First-principles data

According to PET-MAD-S 1.6 (machine-learned potential), ordered RuGe₀.₇₅Si₀.₂₅ in R3 has a bulk modulus of 155 GPa.
According to DFT-PBEsol, Ga1 O3 Sc1 in R-3 has a lowest optical phonon at the zone centre (negative if imaginary) of 169.5 cm⁻¹.
At the DFT-PBE level, ordered Ga₀.₈Al₀.₂Sb in I-4m2 shows a bulk modulus of 45 GPa.
According to PET-OMat-S (machine-learned potential), Ag1 In1 Se2 in R-3m (+2.4% uniaxial strain along [1-100], other dimensions held) has an energy relative to the unstrained cell of 3.820 meV/atom and a uniaxial stress, positive in tension of 2.169 GPa.
At the DFT (r2SCAN) level, Cd2 Co3 N2 Ni3 in P4mm shows a net magnetic moment of 0.42 μB per atom.
According to SevenNet-0 (machine-learned potential), Al1 Ga2 In3 N6 in Cm (+1% uniaxial strain along [001]) has a volume of 13.7 Å³ per atom.
At the PBE+D3(BJ) level, W3VS7Se in P3m1 (-1% biaxial strain in the (0001) plane) shows a density of states within about 0.4 eV of the Fermi level of 0.187 states/eV per atom, a spin polarisation near the Fermi level of -19.06 %, a largest spin moment on one atom of 0.633 μB, an energy relative to the unstrained cell of 3.267 meV/atom and a mean in-plane stress, positive in tension of -2.885 GPa.
At the DFT-PBEsol level, As1 Ga6 P4 Sb1 in Pm shows a density of 4.699 g/cm³, a mean distance to the nearest neighbour of 2.380 Å, a lattice constant a of 6.838 Å, a lattice constant b of 3.951 Å, a lattice constant c of 9.665 Å and a β of the conventional cell of 90.07 °.
At the MACE-MPA-0 (machine-learned potential) level, Pd1 Pt4 in C2/m (-0.5% biaxial strain in the (001) plane) shows an energy relative to the unstrained cell of 0.564 meV/atom and a mean in-plane stress, positive in tension of -1.147 GPa.
At the PBE+D3(BJ) level, Ga1 In2 S3 Se1 in P3m1 (at 1.5 GPa) shows a density of states within about 0.2 eV of the Fermi level of 0.437 states/eV per atom.
At the rSCAN level, ordered Ba₀.₅Sr₀.₅MnO₃ in P-6m2 (-1.2% uniaxial strain along [1-100]) (remark: not the ground state) shows a net magnetic moment of 0.60 μB per atom.
At the SevenNet-l3i5 (machine-learned potential) level, Hf2 La1 Na1 O6 in P4/mmm (remark: without LO-TO splitting) shows a highest zone-center phonon frequency of 759 cm⁻¹.
At the HSE06@PBE level, CaC2-type BaO₂ (+3% uniaxial strain along [110], other dimensions held) shows a calculated smallest direct gap of 3.834 eV.
According to PET-OMAD-S (machine-learned potential), ordered Hf₀.₂Ti₀.₈N in R-3m (remark: without LO-TO splitting) has a highest zone-center phonon frequency of 611 cm⁻¹.
At the PET-MAD-S 1.6+D3(BJ) (machine-learned potential) level, ordered In₀.₅Al₀.₅Sb in P-4m2 shows a lowest optical phonon at the zone centre (negative if imaginary) of 45.94 cm⁻¹.
According to DFT (r2SCAN), a 2D sheet of ordered InTe₀.₅Se₀.₅ has a mean in-plane Young's modulus of the sheet of 48.51 N/m.
At the DFT (LDA) level, C2 Si1 Ti1 in P3m1 (-0.8% biaxial strain in the (11-20) plane) shows an energy relative to the unstrained cell of 1.402 meV/atom and a mean in-plane stress, positive in tension of -2.394 GPa.
At the PET-MAD-S 1.6 (machine-learned potential) level, zinc-blende InP in F-43m (+2.4% shear strain between [110] and [001]) shows a lowest optical phonon at the zone centre (negative if imaginary) of 289.1 cm⁻¹.
At the AM05 level, Ag1 Cu1 Ni1 Sn1 in F-43m shows a volume of 14.8 Å³ per atom.
According to GFN1-xTB (tight binding), 2H-WSe₂ (-1.5% biaxial strain in the (0001) plane) has a lowest optical phonon at the zone centre (negative if imaginary) of 24.89 cm⁻¹.
At the DFT (r2SCAN) level, Cd1 Ni2 O10 S2 in Fddd shows a calculated gap between filled and empty bands at the mesh's k-points, which can be wider than the band gap (0 if under 0.1 eV) of 1.28 eV.
At the DFT-PBE level, LiRuN in P63mc (+0.8% biaxial strain in the (0001) plane) shows an energy relative to the unstrained cell of 2.030 meV/atom and a mean in-plane stress, positive in tension of 3.298 GPa.
According to EAM (force field), Ni1 Pd1 in P4/nmm (remark: without LO-TO splitting) has a highest zone-center phonon frequency of 265 cm⁻¹.
According to DFT (r2SCAN), hcp Cu (+2% biaxial strain in the (0001) plane) has a volume of 11.8 Å³ per atom. Measurements on unstrained Cu (Fm-3m) find a volume of 11.79 Å³/atom (293 K, diffraction).